Calculations on WMo₂Pt (Amm2) with r²SCAN yield a lattice constant a of 3.950 Å, a lattice constant b of 7.904 Å, a lattice constant c of 7.941 Å, a density of 15.29 g/cm³ and a mean distance to the nearest neighbour of 2.786 Å.

With HSE, we obtain for Pb₇S₅Se₂ (C2/m) ((001)-plane biaxial strain: +3%) a lattice constant a of 19.13 Å, a lattice constant b of 4.390 Å, a lattice constant c of 10.21 Å, a density of 7.411 g/cm³, a mean distance to the nearest neighbour of 3.026 Å and a shortest distance from S to its first shell of neighbours of 3.008 Å.

With HSE, we obtain for In₂CS (I4̄2d) (+4.5% uniaxial deformation along [110]) a lattice constant a of 5.674 Å, a lattice constant c of 10.42 Å, a density of 5.425 g/cm³, a mean distance to the nearest neighbour of 2.283 Å, a shortest distance from In to its first shell of neighbours of 2.172 Å and a longest distance from In to its first shell of neighbours of 2.184 Å.

With r²SCAN, we obtain for Ba3As2S8 (P-3m1) (-0.75% biaxial strain in the (0001) plane) a lattice constant a of 6.730 Å, a lattice constant c of 8.849 Å, a density of 3.914 g/cm³, a mean distance to the nearest neighbour of 2.380 Å, a shortest distance from Ba to its first shell of neighbours of 3.061 Å and a longest distance from Ba to its first shell of neighbours of 3.657 Å.

Experimentally, Ga2S3 (monoclinic, Cc) at ambient pressure has a density of 3.7 g/cm³ (298 K). With r2SCAN+D3(BJ), we obtain for Ga₂S₃ (R3̄m) (under 6 GPa) a lattice constant a of 3.464 Å, a lattice constant c of 24.53 Å, a density of 4.606 g/cm³, a mean distance to the nearest neighbour of 2.359 Å, a shortest distance from Ga to its first shell of neighbours of 2.300 Å and a longest distance from Ga to its first shell of neighbours of 2.300 Å.

Calculations on V6RuPd (Pm-3) with r²SCAN yield a lattice constant a of 4.766 Å, a density of 7.873 g/cm³ and a mean distance to the nearest neighbour of 2.433 Å.

When NbPdSi (Pnma) is measured, a = 6.43, b = 3.767, c = 7.444 Å (Guinier powder X-ray diffraction, on the paper's own axes). With r²SCAN, we obtain for NbPdSi (Pnma) ((001)-plane biaxial strain: -1%) a lattice constant a of 6.400 Å, a lattice constant b of 3.714 Å, a lattice constant c of 7.524 Å, a density of 8.447 g/cm³, a mean distance to the nearest neighbour of 2.505 Å and a shortest distance from Pd to its first shell of neighbours of 2.422 Å.

Experiment gives Se (hexagonal chains, P3121) a density of 4.81 g/cm³ (298 K). Calculations on Se (C222₁) with rev-vdW-DF2 yield a lattice constant a of 5.385 Å, a lattice constant b of 8.929 Å, a lattice constant c of 4.698 Å, a density of 4.644 g/cm³, a mean distance to the nearest neighbour of 2.307 Å and a shortest distance from Se to its first shell of neighbours of 2.307 Å.